GaAl3Sb3As [Pmm2], ε_biax = +0.75% in the (100) plane | HSE06 hybrid DFT | lattice parameter a: 4.262 Å | b lattice parameter: 8.626 Å | c lattice constant: 6.074 Å | theoretical density: 4.394 g/cm³ | average nearest-neighbour interatomic distance: 2.582 Å | minimum first-shell coordination distance d_min of As: 2.495 Å
CsRbLi4I6 [C2/m] | r2SCAN meta-GGA | cell volume per atom: 37 Å^3/atom
Cs2K2ZnAs2 [R-3m], same cell size and shape as Cs2K2ZnSb2 | HSE06 hybrid DFT | computed VBM–CBM gap: 0.9 eV
Sr2Au [Pnnm] | r2SCAN meta-GGA | enthalpy of formation: -0.6 eV per atom
Ca3PbF8 [Pm-3m], (001) plane strained biaxially by +1.6%, remaining dimensions unchanged | TASK | computed VBM–CBM gap: 7.2 eV
ordered Zr0.5Ti0.5O2 [Pmc2_1] | HSE06 hybrid DFT | computed VBM–CBM gap: 4.3 eV [experiment: Zr0.5Ti0.5O2 (alloy, Pbcn): band gap = 3.65 eV (diffuse reflectance at room temperature)]
CsKOsO4 [I-4] | HISS+SOC | wavenumber of the lowest-lying optical phonon at the Brillouin zone centre (negative if imaginary): 58.12 cm-1
ordered Ta0.5Nb0.5Mo2 [P-3m1] | r2SCAN meta-GGA | basal-plane resistivity due to electron-phonon scattering at 300 K: 4.835 μΩ·cm | c-axis resistivity due to electron-phonon scattering at 300 K: 4.888 μΩ·cm | electron-phonon coupling constant λ: 0.261 | electron mean free path at 300 K: 17.23 nm
TiZr4S3Se7 [P3m1] | HSE12s | computed lowest direct bandgap: 1.069 eV
Ba2ZrGeO6 [Fm-3m] | PET-OMAD-S (machine-learned potential) | polycrystalline shear modulus in the Voigt-Reuss-Hill approximation: 97.84 GPa | polycrystalline Young's modulus (Hill): 244.4 GPa | Hill-averaged Poisson ratio: 0.249 | polycrystalline P-wave velocity: 6.571 km s⁻¹ | vt (polycrystal): 3.799 km s⁻¹ | Debye temperature ΘD from the average sound velocity: 532.7 K
In3Ga3P4Sb2 [P3m1], [11-20], [1-100] shear strain component = +4.5% | GGA-PBEsol (remark: without LO-TO splitting) | highest phonon wavenumber at q = 0 (without LO–TO splitting): 349 cm-1
Fr2WOCl5 [I4mm], +1% biaxial strain in the (001) plane | HSE06 hybrid DFT | computed VBM–CBM gap: 0.0 eV
RbCrF6 [R-3] | r2SCAN meta-GGA | wavenumber of the lowest-lying optical phonon at the Brillouin zone centre (negative if imaginary): -406.6 cm-1
Ba2LaNbO6 [C2/m], -2% uniaxial strain along [100] | PET-MAD-S 1.6 (machine-learned potential) | wavenumber of the lowest-lying optical phonon at the Brillouin zone centre (negative if imaginary): 48.34 cm-1
Y2RuNiZn [Imm2], ε_biax = -1% in the (001) plane | mBEEF | N(E) within ~0.2 eV of EF: 0.593 states/eV per atom
PtSn2Se6 [R-3] | HSE06+D3(BJ) (remark: without LO-TO splitting) | highest phonon wavenumber at q = 0 (without LO–TO splitting): 249 cm-1
ZrNi2Si2 [I4/mmm] | SevenNet-l3i5 (machine-learned potential) | wavenumber of the lowest-lying optical phonon at the Brillouin zone centre (negative if imaginary): 132.5 cm-1
AgCd2AlSe4 [I-42m] | PET-MAD-S 1.6 (machine-learned potential) | enthalpy of formation: -0.8 eV per atom
stannite-type Cu2CoSiS4 | DFT-LDA (remark: not the ground state) | N(E) within ~0.2 eV of EF: 0.532 states/eV per atom | spin polarization P close to the Fermi level: -60.10 % | largest atomic spin magnetic moment: 2.024 μB
Ge2BiGaSe5 [Cm] | TASK | computed lowest direct bandgap: 1.314 eV
tetrafluorogermane [I-43m], pressurized to 2 GPa | r²SCAN+D3(BJ) | cell volume per atom: 14 Å^3/atom [experiment: GeF4 (I-43m) at ambient pressure: volume = 16.50 Å³/atom (diffraction)]
Ba2PdH4 [I4/mmm] | DFT-LDA | computed VBM–CBM gap: 1.5 eV
In4As2PSb [I-4] | HSE06 hybrid DFT | computed VBM–CBM gap: 0.4 eV
Cs2TlInTe2 [Pm], superlattice with a 2 + 2 repeat | r2SCAN meta-GGA | relative permittivity εr (electronic contribution, averaged over directions): 6.275 | mean long-wavelength refractive index: 2.505
Ca3S2Se [P-3m1], ε_biax = -3.6% in the (10-10) plane | PET-MAD-S 1.6 (machine-learned potential) | cell volume per atom: 23 Å^3/atom
HfPtNiCu [F-43m] | HSE06 hybrid DFT | computed VBM–CBM gap: 0.0 eV
Cd3SSe2 [P3m1] | r2SCAN meta-GGA | computed lowest direct bandgap: 1.122 eV
InAl4P4Sb [R3m] | GGA-PBEsol | polycrystalline shear modulus in the Voigt-Reuss-Hill approximation: 37.66 GPa | polycrystalline Young's modulus (Hill): 96.52 GPa | stiffness matrix element C11: 131.0 GPa | stiffness matrix element C12: 47.70 GPa | stiffness matrix element C13: 40.27 GPa
V4WC4 [I4/m] | HSE06 hybrid DFT | cell volume per atom: 10 Å^3/atom
RbBeP [P6_3/mmc], same cell size and shape as KBeP | sX-LDA | computed lowest direct bandgap: 1.447 eV
Nb2PtAl3 [Cmmm], (001) plane strained biaxially by +2%, remaining dimensions unchanged | PET-OMAD-S (machine-learned potential) | wavenumber of the lowest-lying optical phonon at the Brillouin zone centre (negative if imaginary): 81.77 cm-1
CsCaAt3 [P6_3/mmc] | DD-r²SCANH | computed VBM–CBM gap: 4.8 eV